[PBEsol] Y3ZrB8 (#191): bulk modulus B_0 = 189 GPa
[PBEsol] VPd2 (#71): bulk modulus B_0 = 223 GPa
[PBEsol] zinc-blende InP (F-43m), +2.4% uniaxial strain along [110]: bulk modulus B_0 = 64 GPa [lab value: unstrained InP (F-43m): bulk modulus 72.5 GPa]
[PET-OMAD-S (machine-learned potential)] InBNSb (#160): bulk modulus B_0 = 96 GPa
[PET-OMAD-S (machine-learned potential)] OsB2 (osmium diboride) (#194): bulk modulus B_0 = 304 GPa [lab value: OsB2 (Pmmn): bulk modulus 365 GPa]
[PBE] zinc-blende BeSe (F-43m): bulk modulus B_0 = 76 GPa [lab value: bulk modulus 92.2 GPa]
[EAM (force field)] Ag2CuTi (#156): bulk modulus B_0 = 108 GPa
[PBEsol] Mg2ZnO3 (I4/mmm): bulk modulus B_0 = 168 GPa
[LDA] Y4AsP3 (Pm-3m): bulk modulus B_0 = 95 GPa
[MACE-MPA-0 (machine-learned potential)] W3Ta (P42/mmc): bulk modulus B_0 = 258 GPa
[PET-OMAD-S (machine-learned potential)] stishovite (silicon dioxide): bulk modulus B_0 = 281 GPa [lab value: bulk modulus 316.1 GPa (single crystal, Hill average of measured single-crystal constants)]
[PBEsol] TiSiC2 (P-4m2), -3% biaxial strain in the (110) plane: bulk modulus B_0 = 212 GPa
[r2SCAN] Ta2VN3 (#174): bulk modulus B_0 = 299 GPa
[PET-OMAD-S (machine-learned potential)] Cs3BrCl2 (#164): bulk modulus B_0 = 17 GPa
[MACE-MPA-0 (machine-learned potential)] ZrSiC2 (#156): bulk modulus B_0 = 145 GPa
[r2SCAN] cubic double perovskite caesium silver indium bromide: bulk modulus B_0 = 27 GPa